Calculated properties

L12 VCo3, +1% (111) biaxial strain | GGA-PBEsol | volume 10.7 A^3/atom [experimental value: unstrained VCo3 (P6/mmm): volume 11.21 Å³/atom (diffraction)]
U2Cu4As5 [I4/mmm] | PET-OMat-S (machine-learned potential) | volume 17.7 A^3/atom
Sb4Ta2O11 [P-1], +1.5% (001) biaxial strain | GGA-PBEsol | theoretical band-gap energy 2.62 eV
rhombohedral erbium oxide fluoride | GGA-PBEsol | net spin moment 1.00 μ_B/atom
HfFe6Ir [P4/mmm] | WC | theoretical band-gap energy 0.00 eV
La3RuSn [Pm-3m] | HSE12s | volume 32.0 A^3/atom
CsY2TlTe4 [P-6m2], -1.2% (0001) biaxial strain | HSE | lattice strain Δd/d_0 of the (0001) planes 0.814 %
MnFeCo2Pb2 [Pmc21] | GGA-PBEsol | volume 15.2 A^3/atom